Simulation summary

According to PBEsol, fcc metallic lithium (+3% equibiaxial strain in (111)) has a cell length a of 4.387 Å, a mass per unit volume of 0.546 g/cm^3, a mean NN distance of 3.057 Å, a minimum first-shell distance around Li of 3.057 Å, a longest Li–neighbour distance in the first coordination sphere of 3.147 Å and a strain perpendicular to the (111) plane of -1.494 %. In the lab, unstrained Li (ccp, Fm-3m) shows a density of 0.5445 g/cm³ (78 K). In the lab, unstrained Li (fcc, Fm-3m) shows a = 4.379 Å (79 K).
According to PBE, ordered TaNbMo0.5W0.5N3 [P-6] has a density of states within about 0.4 eV of the Fermi energy of 0.411 states/eV per atom.
At the HSE06@PBE level, Hf2S3O [P21] (biaxially strained by -2.4% in the (100) plane, cell otherwise fixed) shows a calculated band gap Eg of 2.1 eV.
According to PBEsol, Ni2AgSn [Fm-3m] (uniaxially strained by -3% along [111]) has a V/N of 14 Å³/atom.
According to PET-OMAD-S+D3(BJ) (machine-learned potential), Sc2Au2O3Se3 [C2] (uniaxially strained by -1% along [100]) has a V/N of 17 Å³/atom.
At the WC level, bcc nickel shows a density of states within about 0.2 eV of the Fermi energy of 1.699 states/eV per atom, an average electron speed at the Fermi level of 2.623 10⁵ m/s, a degree of spin polarisation around EF of -66.83 % and a maximum atom-resolved spin moment of 0.593 μB. Measurements on Ni (Fm-3m) find an ordered moment of 0.62 μB (for Ni, neutron scattering).
At the PW91 level, Ga2AlAs3 [P3m1] (+2.4% equibiaxial strain in (0001)) shows an electron effective mass of 0.05 mₑ.
At the PET-OMat-S (machine-learned potential) level, Zn5HgTe6 [P3m1] shows an enthalpy of formation of -0.4 eV atom⁻¹.
At the PBE level, CoNiAl2 [Pmm2] shows a V/N of 12 Å³/atom.
According to PET-MAD-S 1.6 (machine-learned potential), YB6 (yttrium hexaboride) [Pm-3m] has a bulk modulus B of 164 GPa. Experiment gives it a bulk modulus of 165.9 GPa (cubic CaB6-type, 300 K, synchrotron X-ray diffraction in diamond anvil cell).
According to PBE, AlCu [P-6m2] (+2% [1-100] uniaxial strain, lateral dimensions fixed) (remark: without LO-TO splitting) has a highest optical phonon frequency at Γ of 293 cm⁻¹.
According to MACE-MPA-0 (machine-learned potential), Ni4TiSi3 [R3] has an elastic stiffness c11 of 209.5 GPa, an elastic stiffness c12 of 141.4 GPa, an elastic stiffness c13 of 136.3 GPa, an elastic stiffness c33 of 204.8 GPa and an elastic stiffness c44 of -2.99 GPa.
At the PBE level, MnSbSe2I [C2/m] (+4.5% biaxial strain in the (001) plane) shows a longest Se–neighbour distance in the first coordination sphere of 2.940 Å and a strain perpendicular to the (001) plane of -2.888 %.
At the GLLB-SC level, ordered Hf0.5Zr0.5Cl4 [P2] shows a calculated Eg^dir of 6.085 eV.
According to rigid-ion Morse (force field), SnSi2O6 [C2] (+0.8% equibiaxial strain in (001)) has a V/N of 15 Å³/atom.
At the PBEsol level, Ga5C3N [P63mc] shows a calculated Eg^dir of 0.321 eV.
At the rev-vdW-DF2 level, B2CSe [P3m1] (using the B2CS cell parameters) (remark: without LO-TO splitting) shows a highest optical phonon frequency at Γ of 986 cm⁻¹.
According to r2SCAN, H2ZrMoO6 [R-3] has a calculated Eg^dir of 2.247 eV.
According to LAK, Nb2MnFe [P4/mmm] has a magnetic moment per atom of 0.5 μB per atom.
At the LDA level, CuI (cuprous iodide) [P4/nmm] shows a V/N of 24 Å³/atom. When CuI (F-43m) is measured, the volume is 29.08 Å³/atom (diffraction).
At the PBEsol level, ordered PtGe0.5Si0.5 [Pmc21] (uniaxially strained by +1.5% along [010]) shows a V/N of 16 Å³/atom.
At the LDA level, CdSn2O3 [C2/m] (-2.4% uniaxial strain along [010]) shows a calculated Eg^dir of 1.595 eV.
According to PET-MAD-S 1.6+D3(BJ) (machine-learned potential), HgGa2S4 (mercury thiogallate) [Ama2] has a bulk modulus B of 45 GPa. Experiment gives HgGa2S4 (defect chalcopyrite, I-4) a bulk modulus of 48.1 GPa (powder, high-pressure experiment).
At the r2SCAN+rVV10 level, h-TiAl2 (uniaxially strained by +2.4% along [100]) shows a density of states within about 0.2 eV of the Fermi energy of 0.428 states/eV per atom.